Calculated properties

DFT-LDA run on SnS [P63/mmc] finished: atomic volume = 23.4 A^3/atom [experiment: SnS (Pnma): volume = 24.54 Å³/atom (diffraction)]
WC run on CuSrH3 [Pm-3m], on the lattice of CuBaH3 finished: density of electronic states g(E) within roughly 0.2 eV on either side of the Fermi level = 0.060 states/eV per atom
DFT (PBEsol) run on awaruite (Ni3Fe) finished: magnetic moment per atom = 1.20 μB/atom [experiment: saturation moment per atom = 1.2 μB (Cu3Au type, ordered, approximate)]
DFT (PBE) run on FeCuMn4O8 [F-43m] (remark: not the ground state) finished: magnetic moment per atom = 0.93 μB/atom
WC run on Ti4VCN4 [R3m], uniaxially strained by +1% along [0001] finished: density of electronic states g(E) within roughly 0.2 eV on either side of the Fermi level = 0.472 states/eV per atom
DFT (PBEsol) run on WTiO4 [Cmmm], uniaxially strained by +3% along [001] finished: density of electronic states g(E) within roughly 0.2 eV on either side of the Fermi level = 0.646 states/eV per atom, E_strained − E_unstrained = 8.274 meV/atom, longitudinal stress in uniaxial tension (+) or compression (−) = 8.112 GPa
rVV10 run on W3Se4Te2 [P3m1] finished: density of electronic states g(E) within roughly 0.2 eV on either side of the Fermi level = 0.367 states/eV per atom
DFT (PBEsol) run on NaCrSe2 [R-3m] finished: CBM effective mass = 0.37 m_e
DFT-LDA run on BaCuSF [P4/nmm] finished: CBM effective mass = 0.48 m_e
rVV10 run on Ga2NP [P-3m1], at 1.5 GPa finished: a-axis lattice constant = 3.252 angstrom, unit cell dimension c = 15.28 angstrom, ρ_calc = 4.378 g/cm^3, mean distance to the closest neighbouring atom = 2.153 angstrom, shortest N nearest-neighbour distance = 1.877 angstrom, longest N–neighbour distance in the first coordination sphere = 1.877 angstrom
revPBE+D3(BJ) run on zinc-blende ZnO finished: bulk elastic modulus = 134 GPa [experiment: ZnO (zincite, P63mc): bulk modulus = 138.9 GPa (polycrystal, 298 K, isothermal, 99% dense, ultrasonic interferometry)]
MACE-MPA-0 (machine-learned potential) run on Pb2TiSnO6 [Pmm2], +1.5% isotropic strain within the (100) plane finished: E_strained − E_unstrained = 3.023 meV/atom, average in-plane normal stress (+ tensile, − compressive) = 2.242 GPa